First-principles data

We ran r2SCAN meta-GGA on YMn4Ag3 in P4/mmm, No. 123 and found that its largest local moment is 4.06 μB, its magnetic polarization J is 0.00 T, its abs(P(EF)) is 0.0 % and its E(lowest non-FM order) − E(FM) is -273 meV per magnetic atom.
When CrWO3F3 in P1 is calculated with r2SCAN+U, the largest local moment is 2.34 μB, the magnetic polarization J is 0.00 T and the E(lowest non-FM order) − E(FM) is -9 meV per magnetic atom.
We ran DFT (PBE) on HgUSe in I4/mmm, No. 139 and found that its largest local moment is 2.48 μB, its magnetic polarization J is 0.51 T, its abs(P(EF)) is 72 % and its E(lowest non-FM order) − E(FM) is 42 meV per magnetic atom.
When Sr2MnOF5 in C2/m is calculated with r2SCAN+U (remark: the magnetic order is undecided), the largest local moment is 3.42 μB, the magnetic polarization J is 0.41 T and the E(lowest non-FM order) − E(FM) is 0.1 meV per magnetic atom.
When Ru2O5 in C2/c, No. 15 is calculated with r2SCAN+rVV10, the largest local moment is 0.95 μB, the magnetic polarization J is 0.00 T, the abs(P(EF)) is 0.0 % and the E(lowest non-FM order) − E(FM) is -100 meV per magnetic atom.
We ran r2SCAN meta-GGA on GdRh5H3 in P-6m2, No. 187 and found that its largest local moment is 6.94 μB, its magnetic polarization J is 0.00 T, its abs(P(EF)) is 0.0 % and its E(lowest non-FM order) − E(FM) is -2 meV per magnetic atom.
We ran r2SCAN meta-GGA on FePd2Cu in I4/mmm, No. 139 and found that its largest local moment is 3.45 μB, its magnetic polarization J is 0.85 T, its abs(P(EF)) is 46 % and its E(lowest non-FM order) − E(FM) is 80 meV per magnetic atom.
We ran r2SCAN+U+rVV10 on CrVTeBr3 in C2/m, No. 12 and found that its largest local moment is 3.19 μB, its magnetic polarization J is 0.44 T, its abs(P(EF)) is 100 % and its E(lowest non-FM order) − E(FM) is 5 meV per magnetic atom.
When Ti3Bi in Pm-3n, No. 223 is calculated with r2SCAN meta-GGA, the largest local moment is 0.62 μB, the magnetic polarization J is 0.41 T, the abs(P(EF)) is 2 % and the E(lowest non-FM order) − E(FM) is 23 meV per magnetic atom.
When Eu2Pb in Pnma, No. 62 is calculated with r2SCAN meta-GGA, the largest local moment is 7.06 μB, the magnetic polarization J is 0.00 T, the abs(P(EF)) is 0.0 % and the E(lowest non-FM order) − E(FM) is -5 meV per magnetic atom.
When MnScRuO6 in P312, No. 149 is calculated with r2SCAN meta-GGA, the largest local moment is 2.45 μB, the magnetic polarization J is 0.00 T and the E(lowest non-FM order) − E(FM) is -34 meV per magnetic atom.
As measured, Sc2MnIr5B2 (P4/mbm) has a saturation moment per atom of 0.12 μB (approximate). When Sc2MnIr5B2 in P4/mbm, No. 127 is calculated with r2SCAN meta-GGA, the largest local moment is 3.74 μB, the magnetic polarization J is 0.00 T, the abs(P(EF)) is 0.0 % and the E(lowest non-FM order) − E(FM) is -19 meV per magnetic atom.
When FeScO2(OH)2 in Fdd2 is calculated with r2SCAN+U, the largest local moment is 3.98 μB, the magnetic polarization J is 0.00 T and the E(lowest non-FM order) − E(FM) is -116 meV per magnetic atom.
When Fe2Co5Ga in I4/mmm, No. 139 is calculated with DFT (PBE), the largest local moment is 2.78 μB, the magnetic polarization J is 1.67 T, the abs(P(EF)) is 59 % and the E(lowest non-FM order) − E(FM) is 161 meV per magnetic atom.
As measured, Co2FeSn (Fm-3m) has a saturation moment per atom of 1.295 μB (film, 5 K, magnetometry). When Heusler Co2FeSn in Fm-3m, No. 225 is calculated with DFT (PBE), the largest local moment is 2.96 μB, the magnetic polarization J is 1.23 T, the abs(P(EF)) is 52 % and the E(lowest non-FM order) − E(FM) is 90 meV per magnetic atom.
When Li21Co11O32 in C2, No. 5 is calculated with r2SCAN+U, the largest local moment is 0.95 μB, the magnetic polarization J is 0.00 T and the E(lowest non-FM order) − E(FM) is -6 meV per magnetic atom.
We ran r2SCAN+rVV10 on FeCoPt2 in P4/mmm and found that its largest local moment is 3.36 μB, its magnetic polarization J is 1.29 T, its abs(P(EF)) is 33 % and its E(lowest non-FM order) − E(FM) is 20 meV per magnetic atom.
We ran r2SCAN+U on chromium monoxide in P4_2/mmc, No. 131 and found that its largest local moment is 2.87 μB, its magnetic polarization J is 0.00 T and its E(lowest non-FM order) − E(FM) is -274.9 meV per magnetic atom.
Measurements on MgCr2O4 (Fd-3m) find an ordered moment of 2.63 μB (for Cr, 4.2 K). We ran DFT (PBE) on magnesium chromite in Fd-3m, No. 227 and found that its largest local moment is 2.35 μB, its magnetic polarization J is 0.00 T and its E(lowest non-FM order) − E(FM) is -67 meV per magnetic atom.
When SrUV2O6 in Pmn2_1, No. 31 is calculated with r2SCAN meta-GGA, the largest local moment is 1.69 μB, the magnetic polarization J is 0.00 T and the E(lowest non-FM order) − E(FM) is -8 meV per magnetic atom.
We ran r2SCAN meta-GGA on Na4Cr3O6 in R-3m, No. 166 and found that its largest local moment is 2.43 μB, its magnetic polarization J is 0.00 T, its abs(P(EF)) is 0.0 % and its E(lowest non-FM order) − E(FM) is -22 meV per magnetic atom.
We ran r2SCAN meta-GGA on Ag2RuSbO6 in R-3 and found that its largest local moment is 1.35 μB, its magnetic polarization J is 0.00 T and its E(lowest non-FM order) − E(FM) is -143 meV per magnetic atom.
We ran r2SCAN meta-GGA on perovskite CeLuO3 (remark: the magnetic order is undecided) and found that its largest local moment is 0.94 μB, its magnetic polarization J is 0.16 T and its E(lowest non-FM order) − E(FM) is -9 meV per magnetic atom.
When Mn2TlSbTe in P3m1, No. 156 is calculated with r2SCAN meta-GGA, the largest local moment is 4.27 μB, the magnetic polarization J is 0.00 T and the E(lowest non-FM order) − E(FM) is -229 meV per magnetic atom.